Computed values

Formula; Space group; System; Theory; Remark; Result; experiment
hexagonal Ta2Ti3Si; P6_3/mmc; -; PET-OMat-S (machine-learned potential); doubtful: it relaxed to a cell whose proportions differ from the given one's by over 8%; V/N 16.8 Å³/atom; -
orthorhombic SrTaNb2O6; Amm2; -; PBEsol; -; near-Fermi-level density of states (DOS, window half-width ≈ 0.2 eV) 0.328 states/eV per atom; -
Hf3Zr5N8; P3m1; -; r2SCAN; -; near-Fermi-level density of states (DOS, window half-width ≈ 0.4 eV) 0.246 states/eV per atom; -
tetragonal Fe2PdNi; P4/mmm; -; EAM (force field); doubtful: it relaxed to a cell whose proportions differ from the given one's by over 8%; V/N 12.3 Å³/atom; -
rhombohedral ordered BaS0.5Te0.5; R-3m; -1.5% biaxial strain in the (0001) plane; PBEsol; -; frequency of the lowest Γ-point optical mode (negative values denote imaginary frequencies) 73.25 1/cm; -
β-quartz silicon dioxide; -; -; PBEsol; -; "lattice parameter a 5.086 Å; c 5.566 Å; density 2.400 g/cm3; average nearest-neighbour interatomic distance 1.617 Å"; a = 5.01, c = 5.47 Å (β-quartz, high-temperature phase), density = 2.533 g/cm³ (high quartz (hexagonal, called α in source), high-temperature form)
zinc telluride; -; -; r2SCAN; -; V/N 28.3 Å³/atom; volume = 28.22 Å³/atom (diffraction)
hexagonal LuCo4B; P6/mmm; no spin; PBEsol; -; "lattice parameter a 4.820 Å; c 6.777 Å; density 10.27 g/cm3; average nearest-neighbour interatomic distance 2.212 Å"; LuCo4B (CeCo4B type, P6/mmm): a = 4.94 Å (298 K)
hexagonal Mg2InAlO5; P6_3/mmc; -; PBEsol; -; effective mass of electrons 0.32 m0; -
orthorhombic Sc5Co2C7; Cmmm; -; PBE; -; formation energy -0.32 eV atom⁻¹; -
rhombohedral lithium bismuthate; R-3c; at 2.5 GPa; SevenNet-l3i5 (machine-learned potential); -; V/N 12.3 Å³/atom; -
delafossite CuAlO2; R-3m; -; optB88-vdW; -; frequency of the lowest Γ-point optical mode (negative values denote imaginary frequencies) 158.5 1/cm; -
monoclinic titanium orthosilicate; P2; +3% biaxial strain in the (010) plane; PBEsol0; -; calculated smallest direct gap 5.995 eV; -
Hf2VSe6; -; ultrathin sheet; PBEsol; -; total magnetic moment per atom 0.13 Bohr magnetons per atom; -
HfNbC2; P4/mmm; -1.6% biaxial strain in the (100) plane; PBE; -; "near-Fermi-level density of states (DOS, window half-width ≈ 0.2 eV) 0.299 states/eV per atom; mean Fermi velocity ⟨vF⟩ 7.109 10⁵ m/s; E(ε) − E(0) 11.77 meV/atom; mean biaxial stress (tension positive) -9.904 GPa"; -
orthorhombic GeSc2Se2Te2; Imm2; -; WC; -; calculated band gap 0.18 eV; -
orthorhombic HfSnO4; Pmc2_1; on the lattice of HfTiO4; PBEsol; -; effective mass of electrons 0.59 m0; -
cubic ordered W0.5Mo0.5O3; Fm-3m; -2.4% biaxial strain in the (001) plane; PBEsol; doubtful: the gap is so narrow that the bands may be inverted; hole effective mass (harmonic mean over directions) 1.613 m0; -
Cd2AsBr; P3m1; -; r²SCAN+rVV10; -; formation energy -0.45 eV atom⁻¹; -
BaBiSe2Br; I4mm; -; SevenNet-l3i5 (machine-learned potential); "doubtful: it relaxed to a cell whose proportions differ from the given one's by over 8%; without LO-TO splitting"; highest-frequency Γ mode without LO–TO splitting 153 1/cm; -
FeSbS2Se2; P-6m2; -; rVV10; not the ground state; formation energy -0.06 eV atom⁻¹; -
VReS4; -; ultrathin sheet, on the lattice of MoReS4; rSCAN; -; E_vac − E_CBM 4.99 eV; -
zinc-blende gallium(III) nitride; F-43m; at 6 GPa; PBEsol; -; mean high-frequency relative permittivity 5.763; GaN (zinc blende, F-43m) at ambient pressure: electronic permittivity = 5.35 (single crystal, 300 K)
rhombohedral Sr3CaPtO6; R-3c; -; PBE; -; "elastic constant C13 60.33 GPa; elastic constant C33 214.9 GPa; elastic constant C44 58.24 GPa; νH 0.270; vL (polycrystal) 5.349 km/s; speed of sound (shear waves, polycrystal) 3.003 km/s"; -